Computed values

Formula & Space group & expt. & Functional & Formation enthalpy [eV atom⁻¹] \\
\hline
bowieite (Rh2S3) & - & formation enthalpy -262.8 kJ/mol (298 K) & MACE-MPA-0 (a learned potential that was trained on PBE), at its own relaxed structure and not DFT's & -0.43 \\
tetragonal BaO2 & I4/mmm & formation enthalpy -634.2 kJ/mol, or -2.191 eV/atom (298 K, Kubaschewski thermochemical tables) & r2SCAN+D4 & -2.13 \\
BaGa2Si2O8 & C2/c & - & r2SCAN+rVV10 & -2.81 \\
Ba8Sn4S15 & Pca2_1 & - & GGA-PBE & -1.49 \\
beryllonite (NaBePO4) & P2_1/c & - & GGA-PBE & -2.45 \\
Ba2V2Te2O11 & P2_1/m & - & revPBE+D3 & -2.10 \\
brownmillerite-type Sr2Co2O5 & Ima2 & - & HSEsol & -2.12 \\
RbCuZrS3 & Cmcm & - & rev-vdW-DF2 & -1.37 \\
C14 Laves phase NbFe2 & P63/mmc & formation enthalpy -61.4 kJ/mol (C14) & revPBE+D3 & -0.17 \\
Pb3Bi(PO4)3 & Cc & - & optB86b-vdW & -2.01 \\
hexagonal PtPb & - & formation enthalpy -69.39 kJ/mol, or -0.3596 eV/atom (high-temperature direct synthesis calorimetry) & PET-OMATPES (a learned potential that was trained on r2SCAN), at its own relaxed structure and not DFT's & -0.32 \\
xenotime YbPO4 & - & formation enthalpy -1937 kJ/mol (powder, 298 K, oxide-melt drop solution calorimetry) & rev-vdW-DF2 & -2.86 \\
Ti2Ag & I4/mmm & formation enthalpy -6.901 kJ/mol (powder, direct synthesis calorimetry) & HSE & -0.01 \\
ErAu2 & I4/mmm & - & GGA-PBE & -0.89 \\
Fe2TiO4 & Imma & Fe2TiO4 (alloy, Fd-3m): formation enthalpy -1491 kJ/mol (298.15 K, assessed from experimental phase-equilibrium data) & PBE+U & -2.32 \\
Ru3Sn7 & Im-3m & - & revPBE & -0.16 \\
Hf3Ge2 & P4/mbm & - & r2SCAN0 & -0.82 \\
VAu2 & Cmcm & - & HSE & -0.31 \\
Ag6Mo10O33 & P-1 & - & r²SCAN & -1.74 \\
Tl3AsS4 & Pnma & - & OFR2 & -0.34 \\
α-CaB4O7 & - & formation enthalpy -798.8 kcal/mol (single crystal, 298 K) & LAK & -2.77 \\
CdI2-type CoI2 & - & formation enthalpy -0.304 eV/atom (CdI2 type, 298 K) & optB88-vdW & -0.04 \\
CoFe2O4 & Imma & CoFe2O4 (Fd-3m): formation enthalpy -1087.8 kJ/mol, or -1.6106 eV/atom & B3LYP & -1.75 \\
Tl4Ta2S11 & P-1 & - & HSE & -0.64 \\